Computed values

With r2SCAN, we obtain for Al2NZr6 in Fm-3m a bulk modulus of 122 GPa. Calculations on ordered In0.25Ga0.75Sb0.75As0.25 in P6_3mc with r2SCAN+rVV10 yield a volume per atom of 28.3 Å³/atom. Calculations on a (11-20)-oriented Be3Te4Zn surface in P6_3mc with r2SCAN yield a surface energy γ of 0.35 J/m2. Experimentally, PbO (P4/nmm) has a band gap of 1.9 eV (litharge (α, tetragonal)). With HSE06, we obtain for PbO (plumbous oxide) in P4/nmm a theoretical VBM–CBM gap of 2.23 eV. In the lab, SiC (phase not stated) shows a bulk modulus of 230.2 GPa (Birch-Murnaghan fit to 68.4 GPa with K0' = 4, diamond anvil cell compression). Calculations on SiC (carborundum) in P2_1 with r2SCAN yield a bulk modulus of 217 GPa. Calculations on VS2 in P-62c with r2SCAN+rVV10 yield a mass density of 3.47 g/cm3, a ΔE vs. competing phases of 24 meV per atom and an E_coh of 4.74 eV atom⁻¹. With r2SCAN+rVV10, we obtain for a (2 0 1)-oriented Ge2InLa2 surface in P4/mbm a surface energy γ of 1.02 J/m2. Calculations on AsO24P6Ta2Ti in R3 with r2SCANh yield a theoretical VBM–CBM gap of 2.70 eV. With r2SCAN, we obtain for a (10-10)-oriented FeN2W surface in P6_3/mmc a surface energy γ of 2.60 J/m2. Calculations on Y2Se3 (diyttrium triselenide) in Immm with G0W0@r2SCAN (with r2SCAN's spin-orbit coupling added) yield a theoretical direct QP gap (G₀W₀+SOC) of 3.07 eV and a theoretical energy difference between the lowest direct and fundamental quasiparticle gaps (G₀W₀ including spin–orbit coupling) of 0.55 eV. With HSE06+D3, we obtain for BaSrAsF in P21/c a theoretical minimum vertical gap between the valence and conduction bands of 2.43 eV, a theoretical Eg^SOC of 2.37 eV, a mass density of 4.98 g/cm3 and a ΔE vs. competing phases of 16 meV per atom. With r2SCAN, we obtain for Mo3Pd2 in I4/mmm a magnetic moment of 0.00 Bohr magnetons per atom. Measurements on TaSe2 (phase not stated) find a bulk modulus of 44 GPa. With r2SCAN+D4, we obtain for TaSe2 (tantalum(IV) selenide) in R-3m a bulk modulus of 38 GPa. With r2SCAN+U, we obtain for HgIn2Mn4O24Te4 in P-1 a volume per atom of 12.1 Å³/atom. Calculations on Pt3AgSn6 in P-3m1 with r2SCAN yield a volume per atom of 22.6 Å³/atom. Calculations on ordered K0.4Na0.6 in P4_2/mnm with r2SCAN yield a volume per atom of 51.8 Å³/atom. With r2SCAN, we obtain for AsKO6Te in P-31c a theoretical minimum vertical gap between the valence and conduction bands of 3.92 eV. With r2SCAN+rVV10, we obtain for AuIIn31P31 in R3m a shear elastic modulus of 32 GPa and a modulus of elasticity of 82 GPa. Calculations on a (0001)-oriented BaNb3O6 surface in R32 with r2SCAN yield a surface energy γ of 0.96 J/m2. Calculations on the (110) surface of half-Heusler MgNiSb in F-43m with r2SCAN yield an E_ads(H) from r2SCAN of -0.61 eV. Calculations on Co3Si in Cmcm with r2SCAN (remark: the magnetic order is undecided) yield a magnetic moment of 0.86 Bohr magnetons per atom. Calculations on C5CaTa4 in R-3m with PBEsol yield a volume per atom of 11.7 Å³/atom. Calculations on Ge3KP3 in C2/m with r2SCAN+rVV10 yield a bulk modulus of 27 GPa. With r2SCAN, we obtain for interstitial H in MgZnSiO4 in Imma (remark: in a cell of 28 atoms, may include the filling of a band) a binding energy of a single interstitial H atom of -3.14 eV. Calculations on Ru2ScZr in Fm-3m with r2SCAN yield a theoretical VBM–CBM gap of 0.00 eV. Calculations on Ac4ClO8SbSi2 in P2_1/m with r2SCAN+rVV10 yield a theoretical minimum vertical gap between the valence and conduction bands of 2.73 eV. With r2SCAN, we obtain for the (120) surface of Sc2TiO5 in P21/c a surface energy γ of 1.20 J/m2. Calculations on a (10-10)-oriented ordered Ba2AgAsSe0.5S0.5 surface in P-3m1 with r2SCAN+rVV10 yield an ionization energy of 3.41 eV. With r2SCAN+U, we obtain for Ba15BiCu8O48W8 in P1 a mass density of 7.67 g/cm3, a ΔE vs. competing phases of 23 meV per atom and a density of states at the Fermi energy of 0.08 per eV per atom. With r2SCAN, we obtain for a (3 1 0)-oriented Be3GeN5P surface in P-4 (remark: may be polar) a surface energy γ of 2.66 J/m2. In experiments on ZrSi (Cmcm), the volume is 17.49 Å³/atom (diffraction). With r2SCAN, we obtain for ZrSi (zirconium monosilicide) in I4_1/amd a volume per atom of 17.6 Å³/atom. Calculations on a (0 0 1)-oriented SnSr3 surface in Pnma with r2SCAN (remark: on (001), next to Sn and Sr) yield a DFT-r2SCAN reaction barrier for N2 dissociation starting from the free molecule and clean surface of 0.51 eV, an energy barrier for N2 dissociation from the molecularly adsorbed state (r²SCAN) of 2.41 eV and a r2SCAN transition-state energy for N2 dissociation of 0.51 eV.